| Crystal | Space group | System | Theory | Remark | Result | experimental value |
|---|---|---|---|---|---|---|
| BaMg₄Ge₂Si | No. 123 | - | r²SCAN | - | lattice constant a 4.622 Å; lattice constant c 8.713 Å; density 3.639 g/cm³; mean distance to the nearest neighbour 2.811 Å | - |
| Mg4AuSn | I422 | - | PBEsol | without LO-TO splitting | top optical phonon 257 cm⁻¹ | - |
| Ca₂NiAuN | No. 123 | - | r²SCAN | - | lattice constant a 4.996 Å; lattice constant c 3.580 Å; density 6.500 g/cm³; mean distance to the nearest neighbour 2.330 Å | - |
| BaLa2Pt | R3m | - | MACE-MPA-0 (machine-learned potential) | - | shear modulus (Hill average) 8.89 GPa; Young's modulus (Hill average) 23.19 GPa; elastic constant C11 36.15 GPa; elastic constant C12 14.95 GPa; elastic constant C13 12.88 GPa; elastic constant C33 26.59 GPa | - |
| InAl3AsSb3 | R3m | - | PBEsol | - | hole mass (harmonic mean over directions) 0.121 m_e; shear modulus (Hill average) 28.30 GPa; Young's modulus (Hill average) 72.28 GPa; elastic constant C11 97.19 GPa; elastic constant C12 35.25 GPa | - |
| MgCd₂Hg₂Te₅ | No. 160 | +2% biaxial strain in the (0001) plane | PET-OMat-S+D3(BJ) (machine-learned potential) | - | volume 35.3 Å³ per atom | - |
| TaNb₂N | No. 65 | on the lattice of TaCr2N | PBEsol | - | lowest optical phonon at the zone centre (negative if imaginary) 170.7 cm⁻¹ | - |
| Ba₃GeSn₂O₉ | No. 164 | - | HSE03 | without LO-TO splitting | top optical phonon 765 cm⁻¹ | - |
| C2H3AgClN | P21/m | at 4.5 GPa | PET-OMat-S+D3(BJ) (machine-learned potential) | - | volume 11.0 Å³ per atom | - |
| LaPdGa₂Si | No. 107 | - | TM | - | density of states within about 0.2 eV of the Fermi level 0.332 states/eV per atom | - |
| wurtzite MgTe | No. 186 | -3% uniaxial strain along [11-20], other dimensions held | r²SCAN | - | static permittivity 7.1 | unstrained MgTe (β, wurtzite, P63mc): static permittivity = 6.1 |
| TiSi2-type TiGe₂ | - | -1% uniaxial strain along [001] | LDA | - | volume 15.1 Å³ per atom | unstrained TiGe2 (Fddd): volume = 15.97 Å³/atom (diffraction) |
| SbVO4 | I41/amd | - | r²SCAN | - | volume 13.5 Å³ per atom | - |
| thortveitite (Sc₂Si₂O₇) | No. 12 | at 6 GPa | DD-RSH-CAM | - | theoretical smallest direct gap 8.839 eV | - |
| KAg₂PTe₄ | No. 121 | - | PBEsol | - | energy of formation -0.15 eV per atom | - |
| Ga₂Al₄N₅P | No. 156 | - | PBEsol | - | density of states within about 0.4 eV of the Fermi level 0.074 states/eV per atom; shear modulus (Hill average) 81.17 GPa; Young's modulus (Hill average) 208.8 GPa; elastic constant C11 272.0 GPa; elastic constant C12 109.5 GPa; elastic constant C13 97.93 GPa | - |
| InAlP2 | P-4m2 | +1% biaxial strain in the (001) plane | PBEsol | without LO-TO splitting | top optical phonon 407 cm⁻¹ | - |
| PdCu3 | R-3m | - | PBEsol | - | lattice constant a 5.166 Å; lattice constant c 6.333 Å; density 10.11 g/cm³; mean distance to the nearest neighbour 2.583 Å; mean distance from Pd to its 12 nearest neighbours 2.584 Å | - |
| FeIr₂Rh | No. 119 | - | HISS | - | volume 13.5 Å³ per atom | - |
| ScHfPtPd | F-43m | - | r²SCAN | - | density of states within about 0.2 eV of the Fermi level 0.751 states/eV per atom; mean Fermi velocity 5.125 10⁵ m/s; Drude plasma energy (mean over directions) 5.708 eV; resistivity times mean free path, ρλ (mean over directions) 8.527 10⁻¹⁶ Ω m² | - |
| Li2NaZnF6 | Fm-3m | - | rMS-RPBEl | - | volume 14.1 Å³ per atom | - |
| Lu₂OSeF₂ | No. 166 | - | RS-DDH+SOC | - | theoretical band gap 4.13 eV | - |
| Zr₂SnPtSe₈ | No. 156 | - | rVV10 | - | bulk modulus 38 GPa | - |
| ZrTiNi₂Ge₄ | No. 99 | - | MACE-MPA-0 (machine-learned potential) | - | bulk modulus 118 GPa | - |